DFT results

CaLiGa3 (I-4m2), -1.5% uniaxial strain along [100] by DFT (r2SCAN) => volume 19.2 Å³ per atom
Fe (R3̄m, No. 166) by DFT-PBEsol => volume 9.8 Å³ per atom [observed: Fe (Im-3m): volume = 11.64 Å³/atom (10 K, diffraction)]
Ru₆AgPt (P2/m, No. 10) by hybrid DFT (HSE06) => volume 14.0 Å³ per atom
Zn₅CuO₆ (P3m1, No. 156) by LAK => net moment 0.08 μB per atom
Al₈Pt₄IrAg (P2/m, No. 10) by HSE03 => volume 15.5 Å³ per atom
HgCd₂MgTe₄ (P3m1, No. 156) by PBE0 => calculated band gap 1.77 eV
SnCa₆SiO₂ (P4/mmm, No. 123), biaxially strained by +1.2% in the (110) plane by DFT (r2SCAN) => lattice constant a 6.767 Å, lattice constant c 4.820 Å, density 3.155 g/cm³, mean distance to the nearest neighbour 2.586 Å, shortest distance from Si to its first shell of neighbours 3.339 Å, longest distance from Si to its first shell of neighbours 3.404 Å
Ta₅Sb (P2/m, No. 10) by DFT-PBEsol => elastic Debye temperature 263.5 K
NpAsTe (P4/nmm, No. 129) by DFT-PBEsol => density of states within about 0.2 eV of the Fermi level 2.624 states/eV per atom, spin polarisation near the Fermi level 92.37 %, largest spin moment on one atom 3.402 μB
RbLiPtF6 (P-31c) by PET-MAD-S 1.6 (machine-learned potential) => volume 16.4 Å³ per atom
GaAl4As4Sb (I-4m2) by DFT-PBEsol => transverse speed of sound in a polycrystal 2.994 km/s, elastic Debye temperature 343.4 K
MoPbBa₂O₆ (I4/m, No. 87) by DFT-PBEsol => volume 15.7 Å³ per atom
In₂NiLu (Cmcm, No. 63) by PET-OMat-S (machine-learned potential) => energy of formation -0.41 eV per atom
Ba4YBiO8 (Cmmm) by DFT (r2SCAN) => mean electron mass 0.57 electron masses
PuNaCO₅ (P6₃/mmc, No. 194) by DFT-PBEsol => lattice constant a 5.016 Å, lattice constant c 9.301 Å, density 5.884 g/cm³, mean distance to the nearest neighbour 1.672 Å, shortest distance from Na to its first shell of neighbours 2.828 Å, longest distance from Na to its first shell of neighbours 2.943 Å
Na₂SiSe₃ (Cmc2₁, No. 36), +1% biaxial strain in (001), no Poisson relaxation by PET-OMat-S+D3(BJ) (machine-learned potential) => energy relative to the unstrained cell 1.175 meV/atom, mean in-plane stress, positive in tension 0.673 GPa
La₂STeH₂ (P3̄m1, No. 164), uniaxially strained by +1% along [11̄00] by DFT-PBEsol => energy relative to the unstrained cell 0.746 meV/atom, uniaxial stress, positive in tension 1.222 GPa
MgSc2HfN4 (P2/m) by DFT (r2SCAN) (remark: doubtful: two programs disagree under PBEsol) => extinction coefficient at 589 nm 0.717
SrPbCl6 (R-3m) by DFT-PBEsol => hole mass (harmonic mean over directions) 3.071 m_e
ordered Ti₀.₅Hf₀.₅N (R3̄m, No. 166), external pressure of 4 GPa by optB88-vdW => calculated band gap 0.00 eV
Kr (Im3̄m, No. 229) by HSE06+BSE => binding energy of the lowest direct exciton 2.055 eV, energy of the lowest bright exciton 6.587 eV, refractive index at 589 nm with excitons 1.477 [observed: Kr (solid, Fm-3m): exciton binding energy = 1.5 eV (Frenkel exciton ground state), refractive index = 1.346 (at 546.1 nm, solid at the triple point)]
HgYCsSe₃ (Cmcm, No. 63), uniaxially strained by +1.5% along [010] by TASK (remark: doubtful) => hole mass (harmonic mean over directions) 0.593 m_e
ZrMn6AlIn3Sn2 (P-6m2), spins ferromagnetic by optB88-vdW => net moment 0.92 μB per atom
B₄PNSb₂ (Pmm2, No. 25) by PET-MAD-S 1.6 (machine-learned potential) (remark: without LO-TO splitting) => top optical phonon 812 cm⁻¹